DFT results

In experiments on AlO2H (Pmn21), the shear modulus is 145.2 GPa (single crystal, Brillouin scattering). r2SCAN predicts that AlO₂H in R3m, No. 160 has a shear modulus G of 68 GPa and a modulus of elasticity of 173 GPa. r2SCAN gives CrAgP₂S₆ in P312, No. 149 a shear modulus G of 19 GPa and a modulus of elasticity of 51 GPa. r2SCAN predicts that AlTi₃O in Cmcm, No. 63 has a shear modulus G of 88 GPa and a modulus of elasticity of 223 GPa. r2SCAN+rVV10 predicts that NbHfONS₂ in P2₁, No. 4 has a shear modulus G of 67 GPa and a modulus of elasticity of 177 GPa. r2SCAN predicts that In₇B₆Se₆ in R3̄, No. 148 has a shear modulus G of 8 GPa and a modulus of elasticity of 18 GPa. r2SCAN gives HfCdZn4 in F-43m (no spin) a shear modulus G of 22.8 GPa and a modulus of elasticity of 63.4 GPa. r2SCAN gives Sc3HgO in Pm-3m a shear modulus G of 82 GPa and a modulus of elasticity of 199 GPa. PBEsol gives MnBe3 in Pm-3m a shear modulus G of 112 GPa and a modulus of elasticity of 272 GPa. r2SCAN+rVV10 gives Sn₁₉Zn₄Sr₃Ba in R3m, No. 160 a shear modulus G of 19 GPa and a modulus of elasticity of 50 GPa. r2SCAN predicts that TiTa2O4N2 in P42/mnm has a shear modulus G of 126 GPa and a modulus of elasticity of 324 GPa. r2SCAN gives V₂NiN₃ in P6₃/mcm, No. 193 a shear modulus G of 168 GPa and a modulus of elasticity of 420 GPa. r2SCAN+rVV10 gives GeTe₂ in I4̄2d, No. 122 a shear modulus G of 10 GPa and a modulus of elasticity of 24 GPa.